Computed values

DFT (r2SCAN) gives NaAgLiSb (space group P63mc) (+1% biaxial strain in the (0001) plane) (remark: doubtful: the gap is so narrow that the bands may be crossed or inverted) a theoretical E_gap of 0.12 eV.
DFT (r2SCAN) predicts that AgSnGaF6 (space group P3) (+3% biaxial strain in the (0001) plane) has a theoretical E_gap of 4.04 eV.
HISS gives Hg3ZnSeTe3 (space group Cm) a theoretical E_gap of 0.53 eV.
HSE06+D3(BJ) predicts that NaVOCl4 (space group C2) has a theoretical E_gap of 2.49 eV.
hybrid DFT (HSE06) predicts that Si2C3 (space group I-4m2) (at 2.5 GPa) has a theoretical E_gap of 2.10 eV.
As measured, unstrained AgInTe2 (I-42d) has a band gap of 0.96 eV. GW (G0W0 from HSE06) gives AgInTe2 (space group I-42d) (-2.4% biaxial strain in the (100) plane, other dimensions held) a theoretical E_gap of 1.20 eV.
In experiments on unstrained Gd2O3 (Ia-3), the band gap is 5.2 eV. PBEsol+SOC gives hexagonal gadolinium oxide (space group P-3m1) (-3.6% biaxial strain in the (10-10) plane, other dimensions held) a theoretical E_gap of 3.03 eV.
DFT (r2SCAN) predicts that BaMgCu2 (space group R3m) has a theoretical E_gap of 0.00 eV.
DFT (r2SCAN) predicts that ZnSiPSb (space group I212121) has a theoretical E_gap of 0.74 eV.
hybrid DFT (HSE06) predicts that Cd2STe (space group R-3m) has a theoretical E_gap of 0.00 eV.
r2SCAN+SOC predicts that K2TiRuO6 (space group Amm2) has a theoretical E_gap of 0.00 eV.
HSE06@PBE gives cubic cesium silver antimony chloride a theoretical E_gap of 2.15 eV.
hybrid DFT (HSE06) predicts that CdZn3SeTe3 (space group R3m) (at 2 GPa) has a theoretical E_gap of 1.90 eV.
In the lab, unstrained Si3N4 (P31c) shows an optical gap of 5.6 eV (powder, diffuse reflectance edge). hybrid DFT (HSE06) gives alpha-silicon nitride (+3% biaxial strain in the (11-20) plane) a theoretical E_gap of 6.08 eV.
MN12-SX gives Sc2GeS4 (space group R-3m) (on the lattice of Sc2GeSe4) a theoretical E_gap of 0.00 eV.
GFN1-xTB (tight binding) predicts that Nb3MoS8 (space group R3m) (-3% biaxial strain in the (0001) plane) (remark: doubtful: it relaxed to a cell whose proportions differ from the given one's by over 8%) has a theoretical E_gap of 0.00 eV.